Computed values

rhombohedral barium metatitanate [R3m, No. 160]
functional: DFT-PBEsol
compression modulus: 123 GPa
experiment: bulk modulus = 124 GPa (rhombohedral perovskite, 175 K, high-pressure neutron powder diffraction)

Ga5P4Sb [I-4]
functional: PET-OMAD-S+D3(BJ) (machine-learned potential)
compression modulus: 77 GPa